Relaxed structures from a DFT study of F on Se's site in GeSe2 (I-42d)

They can include metastable forms and reference structures, such as a clean host or a free molecule. Learned potentials proposed many of the starting structures, and made any amorphous part.

A periodic cell (FGe16Se31, charge -3), relaxed in DD-RSH-CAM:
48
Lattice="-11.5864 0 0 0 -11.5864 0 -5.7932 -5.7932 9.6418" pbc="T T T"
Ge -0.036 -5.748 0.025
Se -4.44 -10.228 0.999
Se -7.208 -7.226 1.072
Se -10.116 -4.268 1.125
F -10.069 -11.293 1.178
Se -1.267 -1.399 1.155
Se -4.433 -4.326 1.307
Se -1.37 -6.994 1.422
Se -7.333 -1.384 1.475
Ge -11.254 -8.694 2.096
Ge -5.831 -8.76 2.26
Ge -11.515 -2.877 2.413
Ge -5.858 -2.879 2.515
Se -12.976 -10.025 3.412
Se -7.391 -9.964 3.517
Se -4.399 -7.365 3.49
Se -4.318 -13.034 3.612
Se -13.021 -4.275 3.572
Se -10.114 -13.102 3.74
Se -10.244 -7.103 3.771
Se -7.228 -4.327 3.77
Ge -2.857 -8.758 4.647
Ge -14.43 -14.441 4.808
Ge -8.683 -8.403 4.862
Ge -8.739 -14.553 5.012
Se -13.08 -7.21 5.8
Se -10.045 -10.095 5.905
Se -4.293 -4.357 5.888
Se -4.296 -10.136 5.959
Se -13.062 -13.025 6.105
Se -7.271 -13.013 6.071
Se -7.333 -7.191 6.291
Se -10.067 -4.358 6.273
Ge -14.516 -5.877 7.097
Ge -8.65 -11.464 7.199
Ge -14.507 -11.543 7.265
Ge -8.684 -5.766 7.879
Se -15.869 -7.395 8.248
Se -12.986 -10.058 8.347
Se -10.647 -7.438 8.255
Se -15.972 -12.998 8.444
Se -10.081 -12.883 8.441
Se -7.165 -10.071 8.38
Se -13.251 -16.071 8.5
Se -6.387 -15.643 8.702
Ge -11.587 -11.492 9.603
Ge -11.759 -5.967 9.607
Ge -17.044 -5.887 9.625
